Simulation summary

Compound & Symmetry & System & experiment & Theory & Theoretical E_g (direct) [eV] \\
\hline
ordered Sn₀.₅Ge₀.₅Te & Cm & - & - & GGA-PBE & 0.471 \\
ordered TlGaSe₀.₅Te₁.₅ & Fmm2 & ε = +1.5% along [100], all other strain components zero & - & HSE06@PBE & 0.678 \\
C (carbon) & Fd3̄m & ε_biax = +2% in the (001) plane, all other strains zero & unstrained C (diamond, Fd-3m): smallest direct gap 7.0 eV (approximate, optical spectrum threshold) & GGA-PBEsol & 5.108 \\
InS & - & sheet & - & AM05 & 1.992 \\
La₂LuNbO₇ & Ama2 & - & - & HSE06@PBE & 5.025 \\
cubic barium titanate & Pm3̄m & - & band gap 3.41 eV (thermal gap from high-temperature equilibrium conductivity (above 600 C), conductivity minimum vs PO2) & GW (G₀W₀@LDA) & 3.262 \\
ordered Na₀.₅Li₁.₅CO₃ & C2/m & P = 12 GPa & - & GGA-PBE & 4.527 \\
rutile-type silica & - & - & optical gap 8.75 eV (single crystal, 290 K, optical absorption threshold) & HSE06@PBE & 7.150 \\
GeSiN₂O & Cc & (010) plane strained biaxially by -1.5% & - & HSE06@PBE & 5.681 \\
PbCdGeS4 & I-4 & +2.4% biaxial strain in the (001) plane, other dimensions held & - & HSE06@PBE & 3.092 \\
ordered Al₁.₅Ga₀.₅S₃ & R3 & ε = +2.25% along [0001], all other strain components zero & - & HSE06@PBE & 2.738 \\
YAlO₃ (yttrium orthoaluminate) & Imma & (001) plane strained biaxially by +1% & - & DFT-LDA & 4.329 \\
NbOI₂ (niobium oxide diiodide) & C2 & -3% axial strain in the [001] direction & - & PBE+D3(BJ) & 0.859 \\
SnZnGe₂N₄ & Cm & - & - & HSE06@PBE & 1.124 \\
In2GaYN4 & Pm & at 6 GPa & - & GW (G₀W₀@PBE) & 1.426 \\
rock-salt magnesium telluride & - & -2% axial strain in the [111] direction & unstrained MgTe (F-43m): band gap 3.6 eV & HSE06@PBE & 3.094 \\
Sc₃Ga₂AlN₆ & Cm & P = 12 GPa & - & DFT-LDA & 2.118 \\
beta-sodium disulfide & P6₃/mmc & - & - & HSE06@PBE & 2.362 \\
rock-salt CsBr & Fm-3m & - & CsBr (Pm-3m): band gap 7.3 eV & GGA-PBEsol & 4.328 \\
In2Al2P3As & Amm2 & on the lattice of Ga2Al2P3As & - & GGA-PBE & 1.569 \\
HfSiO₄ (hafnium silicate) & P2₁ & ε_biax = -3% in the (001) plane, all other strains zero & - & B3LYP+D3(BJ) & 6.612 \\
cubic NaTaO3 & Pm-3m & - & NaTaO3 (perovskite, Pnma): band gap 3.96 eV & GW (G₀W₀@LDA) & 4.681 \\
CdI2-type hafnium disulfide & - & applied [11̄00]–[112̄0] shear of +1.12% & - & GW (G₀W₀@PBE) & 2.821 \\
GeF₂ (germanium difluoride) & Pnma & ε = +3% along [010], all other strain components zero & - & rev-vdW-DF2 & 4.463 \\